Computed values

[DFT-r2SCAN] tetragonal Sc₂Se [I4/mmm]: lattice constant a = 3.889 angstrom, c-axis lattice parameter = 15.38 angstrom, density = 4.821 g cm⁻³, mean nearest-neighbor separation = 2.773 angstrom, average nearest-neighbor distance around Se (CN = 9) = 2.844 angstrom
[MACE-MPA-0 (machine-learned potential)] trigonal In₃NiPd(112̄0) surface [P3̄m1], 4.4 Å film: surface formation energy = 0.75 J m⁻²
[mBEEF] Rh2Cu5 [C2/c], (100) surface, 11.4 Å film (remark: doubtful: it includes the strain energy of another functional's geometry): surface formation energy = 1.58 J m⁻²
[DFT-PBEsol] CaScAsO [Pmma], S substituting for O, 1 in 8: density of states N(E) averaged over approximately EF ± 0.4 eV = 0.033 states/eV per atom
[r²SCAN+rVV10] Ti3Ru [Cmcm], Ni substituting for Ru, 1 in 8: substitution energy E_sub = 0.97 eV
[DFT (LDA)] Hf4FeSi [P4/mcc], (110) surface, 9.0 Å film: density of states N(E) averaged over approximately EF ± 0.2 eV = 0.985 states/eV per atom
[r²SCAN-L] tetragonal Al₆CoRh₃Ru₂ [I4/mmm], neutral Ru_Rh (site 2 of 2), 24-atom cell: density of states N(E) averaged over approximately EF ± 0.4 eV = 0.336 states/eV per atom
[PET-OMAD-S (machine-learned potential)] Ag6Te2Se6BrCl [R3m]: maximum phonon frequency at Γ (simulation cell) = 224.3 cm⁻¹, E_mix (ref. Ag₃TeSe₃Br and Ag₃TeSe₃Cl, both R3m) = -0.245 meV atom⁻¹
[DFT-r2SCAN] orthorhombic Ta₂O₅ [Pmmn], Si_O (site 1 of 3), 10% Si (remark: doubtful: the moment doesn't fit the electron count, so bands are partly filled on this k-mesh): net spin magnetic moment per cell = 0.857 μB, largest on-site spin moment = 0.325 μB
[DD-RSH-CAM] monoclinic Zn₄Be₂SeTe₅ [Cm]: theoretical largest Eg near the Fermi energy = 2.578 eV, theoretical energy separation between the highest filled and lowest empty states = 2.578 eV
[DFT-r2SCAN] tetragonal AlPd₆Ta [P4/mmm], neutral V_Ta, 32-atom cell: average outward movement of the atoms coordinating the defect site = 0.029 angstrom, largest displacement of a host atom = 0.058 angstrom
[DFT-HSE06] monoclinic Cu₁₂As₄PS₁₅ [Cm] (remark: doubtful: the run may have ended in a false, metastable or unconverged electronic or spin state): density of states N(E) averaged over approximately EF ± 0.4 eV = 0.172 states/eV per atom
[DFT-PBEsol] monoclinic TiLi₂O₃(010) surface [C2/c], 12.8 Å film: surface formation energy = 2.11 J m⁻²
[rev-vdW-DF2] triclinic Hf₅S₄Se₆ [P1̄], As_S (site 2 of 2), 1 in 8: substitution energy E_sub = 2.64 eV
[DFT-HSE06] CsYZnSe3 [Cmcm], Sb substituting for Se (4-fold site), 1 in 18: theoretical largest Eg near the Fermi energy = 2.487 eV, theoretical energy separation between the highest filled and lowest empty states = 0.000 eV; vs experiment: undoped CsYZnSe3 (orthorhombic, Cmcm): band gap 2.29 eV (single crystal, (001) face)
[r²SCAN+D3(BJ)] normal spinel Al₂MgO₄, Te_Mg, 1 in 8 (remark: doubtful: it includes the strain energy of another functional's geometry): substitution energy E_sub = 9.66 eV
[DFT-PBEsol] WCr4 [I4/m], (110) surface, 9.2 Å film: vacuum work function = 3.94 eV
[SevenNet-0 (machine-learned potential)] hexagonal SnCdYb(101̄0) surface [P6̄2m], 19.4 Å film: surface formation energy = 0.81 J m⁻²
[DFT-HSE06] orthorhombic Ge₃Si [Pmma], Ga_Ge (site 3 of 3), 1 in 24: substitution energy E_sub = 0.55 eV
[DFT-r2SCAN] rhombohedral NiPtFe₂(112̄0) surface [R3̄m], 6.5 Å film: net magnetization = 1.86 μB per atom
[DFT-r2SCAN] rhombohedral Ta₃C₂(112̄0) surface [R3̄m], 10.9 Å film: surface formation energy = 3.65 J m⁻²
[HSEsol] trigonal Zn₃MgSSe₃(112̄0) surface [P3m1], 6.0 Å film: theoretical direct gap Eg,dir = 3.424 eV
[HSEsol] tetragonal CuCa₂O₂Cl₂(100) surface [I4/mmm], 3.8 Å film: theoretical band gap Eg = 0.00 eV; vs experiment: bulk CuCa2O2Cl2 (I4/mmm): band gap 2.0 eV (single crystal, 77 K, scanning tunnelling spectroscopy)
[DFT-PBEsol] tetragonal Ga₂CoFe [P4/mmm], neutral V_Ga, 32-atom cell (remark: doubtful): net spin magnetic moment per cell = 5.648 μB